r2SCAN+rVV10 gives C15H15FN2OS (Cc, monoclinic) an electron effective mass me* at 7° from c of 2.7 m_e and an effective mass of electrons at an angle of 7° to the normal of the (100) plane of 39 m_e.
r2SCAN+rVV10 predicts that barium hexafluoroarsenate (P1, triclinic) has an effective mass of electrons at an angle of 14° to the crystallographic a axis of 0.95 m_e, an electron mass 30° off the [111] direction of 0.97 m_e and an electron mass 12° off the [11−1] direction of 1.0 m_e.
r2SCAN+rVV10 gives K2Ag2TiS4 (C222, orthorhombic) a me*[100] of 0.82 m_e, a me*[010] of 1.0 m_e and an electron effective mass along [001] of 1.1 m_e.
r2SCAN+rVV10 predicts that BaYBr5 (C2/c) has an electron effective mass along [001] of 0.82 m_e, a me*[010] of 4.5 m_e and a me* (⊥ bc) of 9.6 m_e.
DFT (r2SCAN) predicts that PrBi2O4Cl (P4/mmm, tetragonal) has a me* (∥ ab) of 0.25 m_e and an electron effective mass along [001] of 0.54 m_e.
r2SCAN+U+rVV10 predicts that Li2SrMnBr6 (R3, rhombohedral) has a me* (∥ ab) of 11 m_e and an electron effective mass along [001] of 21 m_e.
r2SCAN+rVV10 predicts that wurtzite indium monoantimonide has a me* (∥ ab) of 0.018 m_e and an electron effective mass along [001] of 0.022 m_e. Experiment gives InSb (F-43m) an electron mass of 0.014 m_e (approximate) and an electron mass of 0.014 m_e.
DFT (r2SCAN) gives Ruddlesden-Popper SrSm2Al2O7 a me* (∥ ab) of 0.56 m_e and an electron effective mass along [001] of 0.74 m_e.
DFT (r2SCAN) gives silver metaborate (I-42d, tetragonal) a me* (∥ ab) of 0.46 m_e and an electron effective mass along [001] of 0.56 m_e.
DFT (r2SCAN) gives Cs3Rb2AtO6 (C2/m, monoclinic) an electron effective mass me* at 15° from c of 0.69 m_e, an effective mass of electrons at an angle of 15° to the normal of the (100) plane of 0.80 m_e and a me*[010] of 0.89 m_e.
DFT (r2SCAN) predicts that PbTbCuSe3 (Pnma, orthorhombic) has a me*[010] of 0.46 m_e, an electron effective mass along [001] of 0.47 m_e and a me*[100] of 2.1 m_e.
DFT (r2SCAN) gives Na2PbNpO6 (P21/c, monoclinic) a me*[010] of 1.1 m_e, a me*[100] of 1.6 m_e and a me* (⊥ ab) of 34 m_e.